DFT results

HSE03 predicts that tetragonal Ga₂LuLaO₆ [I4̄2m, No. 121] has a theoretical bandgap of 5.1 eV. PBEsol predicts that Fe9PtPdNi [Amm2] (-1.5% biaxial strain in the (100) plane) has a longest Fe–X distance (X = first-shell neighbor) of 2.629 Å and a strain component in the direction normal to (100) of 2.428 %. PET-OMAD-S (machine-learned potential) predicts that tetragonal ZrHfGe₂O₈ [P422, No. 89] (+1.2% (001) biaxial strain) has an average volume per atom of 10 Å³ per atom. LDA predicts that tetragonal Ga₃Ni₁₂Hf [P4/mmm, No. 123] (remark: doubtful) has a net magnetization of 0.0 μ_B/atom. PBE predicts that FeGa3 [P42/mnm] has an average volume per atom of 16 Å³ per atom. Experimentally, it has a volume of 16.07 Å³/atom (diffraction). PET-OMat-S (machine-learned potential) gives monoclinic NbTaO₅ [Pm, No. 6] an average volume per atom of 14 Å³ per atom. rev-vdW-DF2 predicts that cubic platinum dibismuthide has an average volume per atom of 27 Å³ per atom. Measurements on it find a volume of 25.08 Å³/atom (diffraction). LAK gives ScAgO3 [Pm-3m] (remark: doubtful) an average DOS within approximately ±0.2 eV of the Fermi level of 0.283 states/eV per atom. MACE-MPA-0+D3(BJ) (machine-learned potential) predicts that rhombohedral ZnMgSe₂ [R3m, No. 160] (remark: without LO-TO splitting) has a highest optical phonon frequency at Γ of 324 1/cm. PET-OMat-S (machine-learned potential) predicts that monoclinic In₂GaBSb₄ [Pm, No. 6] has an average volume per atom of 30 Å³ per atom. PW91 predicts that rhombohedral Cu₂Ni₃Co₂ [R3m, No. 160] (-3% (0001) biaxial strain) has an average DOS within approximately ±0.2 eV of the Fermi level of 0.945 states/eV per atom, a near-E_F spin polarization of -62.31 % and a highest spin magnetic moment among all atomic sites of 1.718 μB. PBE gives triclinic Zr₂N₂O [P1, No. 1] a longest Zr–X distance (X = first-shell neighbor) of 2.523 Å. PBE0@PBE predicts that orthorhombic lanthanum aluminium oxide (LaAlO₃) [Imma, No. 74] has a theoretical bandgap of 6.3 eV. As measured, LaAlO3 (perovskite, R-3c) has a band gap of 5.6 eV. SevenNet-l3i5+D3(BJ) (machine-learned potential) predicts that Cs3ZnCl5 [I4/mcm] has an E_f of -1.9 eV per atom. LDA gives an atomically thin sheet of Al₂SeS a lowest zone-centre optic mode frequency (negative when imaginary) of 72.30 1/cm. PBEsol predicts that Al2PSb [P-4m2] has a single-crystal elastic constant C33 of 99.95 GPa, a single-crystal elastic constant C44 of 45.12 GPa, a Poisson's ratio (Hill) of 0.274, a Vickers hardness (empirical model) of 5.435 GPa, an aggregate compressional wave velocity V_P of 5.737 km s⁻¹ and a transverse sound velocity v_t of the polycrystalline aggregate of 3.202 km s⁻¹.